Simulation summary

Q: What does HSE06@PBE give for Ga2SeS (R3m, #160) ((0001) biaxial strain, ε = -1%)?
A: The calculated bandgap is 2.18 eV.

Q: What does LDA give for MnGeO3 (R32) (remark: not the ground state)?
A: The calculated bandgap is 0.00 eV.

Task: estimate the GGA-PBEsol result for Fe2Pt2Ni7 (C2/m, #12).
Answer: calculated bandgap 0.00 eV

Task: estimate the revPBE0 result for Li2ScGaSe2Te2 (P1, #1).
Answer: calculated bandgap 2.58 eV

As measured, unstrained MoAs2 (C2/m) has a band gap of 0 eV (a metal, no gap).
Q: What does r²SCAN give for molybdenum diarsenide (Cmc21, #36) (+2% biaxial strain in (001), no Poisson relaxation)?
A: The calculated bandgap is 0.00 eV.

Q: What does HSE give for molybdenum dioxide (Pa-3, #205) (+2.4% shear, axes [001] and [110])?
A: The calculated bandgap is 0.00 eV.

Task: estimate the HSE result for Sc3TiSn2N2 (P3m1, #156) (+1.6% biaxial strain in (0001), no Poisson relaxation).
Answer: calculated bandgap 0.00 eV

Task: estimate the HSE result for Hg6S2SeTe3 (P3m1, #156) (at the lattice parameters of Cd6S2SeTe3).
Answer: calculated bandgap 0.00 eV

Task: estimate the r²SCAN result for La2Zn2Cu (C2/m, #12).
Answer: calculated bandgap 0.00 eV

Q: What does HSE give for HfZrSnS6 (R-3, #148)?
A: The calculated bandgap is 1.24 eV.

Q: What does HSE give for MgTaAu6 (P4/mmm, #123) ((100) biaxial strain, ε = -1.2%)?
A: The calculated bandgap is 0.00 eV.

Q: What does HSE12s give for CrAsS2 (C2/m, #12) (at the lattice parameters of CrSbS2)?
A: The calculated bandgap is 0.00 eV.

Task: estimate the GGA-PBEsol result for CsPbSiO3F (P-6m2) (on the lattice of CsPbCO3F).
Answer: calculated bandgap 3.13 eV

When BaTi2O5 (C2) is measured, the band gap is 3.4 eV (single crystal, optical absorption edge).
Q: What does evGW@r2SCAN give for barium dititanate (Pnma, #62)?
A: The calculated bandgap is 5.58 eV.

Q: What does GGA-PBEsol give for Ga4Al3P6As (R3m) (+0.5% biaxial strain in the (10-10) plane)?
A: The calculated bandgap is 1.16 eV.

Task: estimate the r2SCAN-L result for Zr2W3TiC6 (P4mm, #99) (+2% biaxial strain in (100), no Poisson relaxation).
Answer: calculated bandgap 0.00 eV

Q: What does HSE06+D3(BJ) give for VNbO5 (P4/nmm) (+1.5% uniaxial strain along [100])?
A: The calculated bandgap is 2.74 eV.

Task: estimate the rVV10 result for C14H8S6 (P21/c, #14) (remark: doubtful: the cell isn't fully relaxed).
Answer: calculated bandgap 1.00 eV

Task: estimate the HSE result for Ge2CdBi2 (I4/mmm).
Answer: calculated bandgap 0.00 eV

When NaBiS2 (alloy, Fm-3m) is measured, the band gap is 1.4 eV (nanostructure, optical absorption).
Task: estimate the B3LYP result for sodium bismuth sulfide (Cmmm, #65).
Answer: calculated bandgap 2.03 eV

Q: What does HSE06+D3(BJ) give for CdI2-type zirconium ditelluride (+1.6% uniaxial strain parallel to [1-100])?
A: The calculated bandgap is 0.00 eV.

In experiments on unstrained URuGa (ZrNiAl type, P-62m), the band gap is 0 eV (a metal, no gap).
Task: estimate the GGA-PBEsol result for URuGa (P-62m, #189) (+2.25% uniaxial strain parallel to [0001]).
Answer: calculated bandgap 0.00 eV

Q: What does r2SCAN+D3(BJ) give for C2H6Cd (P21/c, #14)?
A: The calculated bandgap is 3.99 eV.

Q: What does rVV10 give for C6N6O3 (P21)?
A: The calculated bandgap is 2.54 eV.